Task: estimate the BLYP result for BeMg₃Se₂Te₂ (Pmm2, #25).
Answer: calculated smallest direct gap 2.158 eV

Q: What does Hartree-Fock give for MgCdSSe (Pmm2, #25) (at 1.5 GPa)?
A: The calculated smallest direct gap is 8.926 eV.

Q: What does mBEEF give for zinc-blende ZnTe?
A: The calculated smallest direct gap is 1.637 eV.
Experiment gives it a band gap of 2.26 eV (cubic, 300 K).

Task: estimate the MGGAC result for Cs₃WO₃F₃ (R3, #146).
Answer: calculated smallest direct gap 5.248 eV

Task: estimate the GW (G0W0@HSE06) result for α-cristobalite silica (P4₁2₁2, #92).
Answer: calculated smallest direct gap 9.168 eV
When SiO2 (P42/mnm) is measured, the optical gap is 8.75 eV (single crystal, 290 K, optical absorption threshold).

Q: What does GW (G0W0@HSE06) give for Ba2SrPbSe4 (P2/m) (+0.75% biaxial strain in the (001) plane)?
A: The calculated smallest direct gap is 3.308 eV.

Q: What does GW (G0W0@HSE06) give for Hg₃ZnSTe₃ (R3m, #160)?
A: The calculated smallest direct gap is 0.589 eV.

Q: What does DFT-PBEsol give for Mg2AlBiO6 (R3)?
A: The calculated smallest direct gap is 1.830 eV.

Task: estimate the mBEEF result for Ga₅P₄Sb (Imm2, #44) (+1% biaxial strain in the (100) plane, other dimensions held).
Answer: calculated smallest direct gap 0.895 eV

Task: estimate the M05 result for Mg₂Zn₂S₃Te (R3m, #160) (-0.75% biaxial strain in the (0001) plane).
Answer: calculated smallest direct gap 2.171 eV

Task: estimate the SCAN result for LiYAuIn (F-43m) (on the lattice of LiYAuAl).
Answer: calculated smallest direct gap 1.385 eV

Task: estimate the TASK result for Cs2Mg2Si2O7 (P-31m).
Answer: calculated smallest direct gap 6.746 eV

Q: What does r²SCANh give for AgAuS (P2₁/m, #11) (+2% biaxial strain in the (100) plane, other dimensions held)?
A: The calculated smallest direct gap is 1.050 eV.

Task: estimate the DD-r²SCANH result for Cd₂SSe (P3m1, #156).
Answer: calculated smallest direct gap 1.954 eV

Q: What does r²SCAN+rVV10 give for Ca₂ZnO₃ (Immm, #71) (on the lattice of Sr2ZnO3)?
A: The calculated smallest direct gap is 1.949 eV.

Task: estimate the hybrid DFT (HSE06) result for RbKSe (F-43m, #216).
Answer: calculated smallest direct gap 3.047 eV

Q: What does N12-SX give for Al₅N₂P₃ (R3m, #160)?
A: The calculated smallest direct gap is 0.946 eV.

Q: What does rVV10 give for InGa₃Te₃S (P3m1, #156) (-2% biaxial strain in the (0001) plane)?
A: The calculated smallest direct gap is 0.445 eV.

Q: What does TASK give for YTlSe₂ (P6₃/mmc, #194) (+2% biaxial strain in the (0001) plane, other dimensions held)?
A: The calculated smallest direct gap is 3.338 eV.

Task: estimate the WC result for CdInAlTe₄ (I-4, #82).
Answer: calculated smallest direct gap 1.079 eV

Q: What does BEEF-vdW give for silver thioarsenate (I-42m, #121)?
A: The calculated smallest direct gap is 0.495 eV.

Q: What does hybrid DFT (HSE06) give for Li2NaTaS4 (P-42m)?
A: The calculated smallest direct gap is 4.279 eV.

Q: What does DFT (LDA) give for thallium hafnium bromide (C2/m, #12)?
A: The calculated smallest direct gap is 2.904 eV.

Q: What does hybrid DFT (HSE06) give for WZ aluminum arsenide?
A: The calculated smallest direct gap is 2.547 eV.
Experimentally, AlAs (phase not stated) has a smallest direct gap of 3.05 eV (4 K).